DFT results

Formula & Symmetry & System & lab value & Method & Atomic volume [Å³/atom] \\
\hline
MnNi$_6$GeTe & Cmcm & - & - & r²SCAN+rVV10 & 13 \\
Zr$_2$HgS & R-3m & - & - & r²SCAN & 20 \\
Na$_2$CoGeO$_4$ & P2/c & - & Na2CoGeO4 (Pc): volume 13.38 Å³/atom (diffraction) & r²SCAN+U & 10 \\
UNTe & P4/nmm & - & volume 19.16 Å³/atom (diffraction) & r²SCAN+rVV10 & 20 \\
BaMgSb & P4/nmm & - & - & r²SCAN+rVV10 & 32 \\
LaHBr$_2$ & P6$_3$/mmc & - & - & r²SCAN+rVV10 & 25 \\
La2Ni6Zn9Al2 & R-3m & - & - & r²SCAN & 15 \\
KPtCrF$_6$ & F-43m & - & - & r²SCAN+U & 15 \\
K$_2$PdTe$_2$ & Cmc2$_1$ & - & - & r²SCAN & 34 \\
PbFe$_2$O$_4$ & R3 & - & - & r²SCAN+U & 17 \\
SrAl$_2$O(BO$_3$)$_2$ & R-3c & - & volume 13.76 Å³/atom (diffraction) & HSE & 14 \\
Li4V3O8 & R-3m & - & - & r²SCAN+U & 9 \\
NaGeCl$_3$ & P2$_1$3 & - & - & r²SCAN+rVV10 & 26 \\
RbRa$_2$Nb$_3$O$_{10}$ & Cmc2$_1$ & - & - & HSE & 16 \\
USi & Pnma & no spin & - & r²SCAN & 19 \\
Na$_2$LaFe$_3$O$_9$ & P-3m1 & - & - & r²SCAN & 11 \\
LaGa & Pnma & - & - & r²SCAN & 28 \\
Y3Pt2 & R-3 & - & - & r²SCAN & 24 \\
LiNiMn2F7 & Imma & - & - & r²SCAN+U & 11 \\
SrInC$_6$Se$_2$ & P3 & - & - & r²SCAN+rVV10 & 18 \\
Ti$_2$TaS$_6$ & P-31m & - & - & r²SCAN+rVV10 & 19 \\
GdTe$_2$ & Immm & - & - & r²SCAN & 32 \\
LiAl(AsO4)F & P-1 & - & - & r²SCAN & 10 \\
CsGaTi2O6 & Immm & - & - & r²SCAN+rVV10 & 14 \\